compound  symmetry  measured  theory  result
ordered AgCuZn₀.₂₅Cd₀.₇₅  Pmm2  -  PBEsol  calculated density 9.346 g/cc; nearest-neighbor distance averaged over all atoms 2.630 angstrom; unit-cell parameter a 4.937 angstrom; lattice parameter b 5.488 angstrom; c lattice constant 7.136 angstrom; mean interatomic distance between cadmium and its 16 nearest neighbouring atoms 3.065 angstrom
orthorhombic perovskite sodium antimonate  -  a = 5.438, b = 7.662, c = 5.382 Å (diffraction, on the paper's own axes); NaSbO3 (brizziite, R-3): density = 4.95 g/cm³ (calculated from X-ray cell)  PBE  calculated density 5.414 g/cc; nearest-neighbor distance averaged over all atoms 2.071 angstrom; unit-cell parameter a 5.540 angstrom; lattice parameter b 7.795 angstrom; c lattice constant 5.476 angstrom; mean interatomic distance between antimony and its 6 nearest neighbouring atoms 2.014 angstrom
cadmium magnesium oxide CdMg₂O₃  Cm  -  PBE  calculated density 4.239 g/cc; nearest-neighbor distance averaged over all atoms 2.025 angstrom; unit-cell parameter a 12.37 angstrom; lattice parameter b 3.389 angstrom; c lattice constant 8.025 angstrom; cell angle beta (conventional cell) 103.2 °
AlGaInAsSb₂  Cm  -  PBE  calculated density 4.912 g/cc; nearest-neighbor distance averaged over all atoms 2.609 angstrom; unit-cell parameter a 16.23 angstrom; lattice parameter b 4.390 angstrom; c lattice constant 10.45 angstrom; cell angle beta (conventional cell) 105.8 °
ordered K₀.₅Na₀.₅  Pm3̄m  -  PBEsol  calculated density 0.993 g/cc; nearest-neighbor distance averaged over all atoms 4.070 angstrom; mean interatomic distance between potassium and its 8 nearest neighbouring atoms 4.070 angstrom; mean interatomic distance between sodium and its 8 nearest neighbouring atoms 4.070 angstrom
ordered Si₂.₅Ge₀.₅N₄  I4̄  -  PBEsol  calculated density 3.904 g/cc; nearest-neighbor distance averaged over all atoms 1.750 angstrom; unit-cell parameter a 6.500 angstrom; c lattice constant 6.547 angstrom; mean interatomic distance between silicon and its 4 nearest neighbouring atoms 1.750 angstrom; mean interatomic distance between germanium and its 4 nearest neighbouring atoms 1.833 angstrom
ordered CdSe₀.₃₇₅S₀.₁₂₅Te₀.₅  P3m1  -  PBEsol  calculated density 5.663 g/cc; nearest-neighbor distance averaged over all atoms 2.650 angstrom; unit-cell parameter a 8.856 angstrom; c lattice constant 7.247 angstrom; mean interatomic distance between sulfur and its 4 nearest neighbouring atoms 2.577 angstrom; mean interatomic distance between selenium and its 4 nearest neighbouring atoms 2.674 angstrom
Hf2Zr2Ni7Ge6  Fmmm  -  PBE  calculated density 9.213 g/cc; nearest-neighbor distance averaged over all atoms 2.542 angstrom; unit-cell parameter a 7.908 angstrom; lattice parameter b 11.13 angstrom; c lattice constant 11.35 angstrom; mean interatomic distance between hafnium and its 12 nearest neighbouring atoms 2.817 angstrom
ordered Ge₀.₇Sn₀.₁Si₀.₂  Imm2  -  PBEsol  calculated density 4.855 g/cc; nearest-neighbor distance averaged over all atoms 2.446 angstrom; unit-cell parameter a 4.039 angstrom; lattice parameter b 20.23 angstrom; c lattice constant 5.719 angstrom; mean interatomic distance between silicon and its 4 nearest neighbouring atoms 2.462 angstrom
hafnium zirconium indium carbide HfZr₂In₃C₆  Pm  -  PBEsol  calculated density 8.216 g/cc; nearest-neighbor distance averaged over all atoms 2.319 angstrom; unit-cell parameter a 5.650 angstrom; lattice parameter b 3.381 angstrom; c lattice constant 8.228 angstrom; cell angle beta (conventional cell) 91.51 °
CoCd₃Se₃S  Amm2  -  PBE  calculated density 5.189 g/cc; nearest-neighbor distance averaged over all atoms 2.525 angstrom; unit-cell parameter a 4.192 angstrom; lattice parameter b 8.483 angstrom; c lattice constant 11.97 angstrom; mean interatomic distance between sulfur and its 4 nearest neighbouring atoms 2.514 angstrom
ordered Cd₀.₇₅Zn₀.₂₅Te₀.₂₅S₀.₂₅Se₀.₅  Cm  -  LDA  calculated density 5.682 g/cc; nearest-neighbor distance averaged over all atoms 2.467 angstrom; unit-cell parameter a 8.418 angstrom; lattice parameter b 8.400 angstrom; c lattice constant 5.953 angstrom; cell angle beta (conventional cell) 90.61 °